Ga4NPSbAs [#82] | LDA | volume: 19 Å³/atom
TaW4Ru [#35] | MACE-MPA-0 (machine-learned potential) | volume: 16 Å³/atom
Y2Ag2Se3S [#8] | PBEsol | volume: 24 Å³/atom
SrMg2P2 [#164] | LDA | volume: 22 Å³/atom
AgZn2AlO4 [#121] | PBEsol | volume: 12 Å³/atom
YC [#166] | OFR2 | volume: 16 Å³/atom
CoNiAgIr [#25] | MS-B86bl | volume: 14 Å³/atom
Ni2ScGe2 [#139] | MACE-MPA-0 (machine-learned potential) | volume: 15 Å³/atom
IrCu2Al [#139] | HSE06 | volume: 13 Å³/atom
Hf2ZrIr6Pt3 [#12] | SevenNet-0 (machine-learned potential) | volume: 16 Å³/atom
Rb2SbF5 [#63] | LDA | volume: 17 Å³/atom
In2Al5As4Bi3 [#160] | LDA | volume: 27 Å³/atom
SrPbSO6 [#149] | vdW-DF2 | volume: 15 Å³/atom
TaZrC2 [#160] | SevenNet-0 (machine-learned potential) | volume: 12 Å³/atom
CaRuZn2 [#123] | r2SCAN | volume: 17 Å³/atom
W5Mo4 [#12] | r2SCAN | volume: 16 Å³/atom
Ag2HgSnSTe3 [#8], at 6 GPa | LDA | volume: 26 Å³/atom
Ta2AgCu5 [#123] | r2SCAN | volume: 14 Å³/atom
AgSbO3 [#12] | BEEF-vdW | volume: 15 Å³/atom; vs measured: AgSbO3 (Fd-3m): volume = 13.44 Å³/atom (298 K, diffraction)
LaCo2BGe [#107] | r²SCAN+rVV10 | volume: 15 Å³/atom
Mo2PtNi [#65] | r2SCAN | volume: 14 Å³/atom
high-temperature Ru2Ge3, at 3 GPa | PBEsol | volume: 15 Å³/atom; vs measured: Ru2Ge3 (P-4c2) at ambient pressure: volume = 14.76 Å³/atom (diffraction)
AlB3N3P [#160] | HSE12s | volume: 8 Å³/atom
Zr2VB4 [#71], +2.4% (001) biaxial strain | optB88-vdW | volume: 11 Å³/atom
Ti6NbV2Zn3 [Cmmm] | HSE06 | volume: 16 Å³/atom
AlSeF [C2/m] | SevenNet-l3i5+D3(BJ) (machine-learned potential) | volume: 18 Å³/atom
ScTi2Fe3 [P4/mmm] | r2SCAN | volume: 13 Å³/atom
hexagonal BN, initially P63/mmc | GFN1-xTB (tight binding) | volume: 9 Å³/atom; vs measured: volume = 9.04 Å³/atom (diffraction)
Hf2ZrTi3N6 [#12], uniaxial strain ∥ [100]: -0.8% | HSE06 | volume: 10 Å³/atom
Nb7Cu [#123] | optB88-vdW | volume: 18 Å³/atom
GaAlB2AsP3 [Pm] | HSE06 | volume: 16 Å³/atom
Cu2InGaTe4 [#121] | r2SCAN | volume: 29 Å³/atom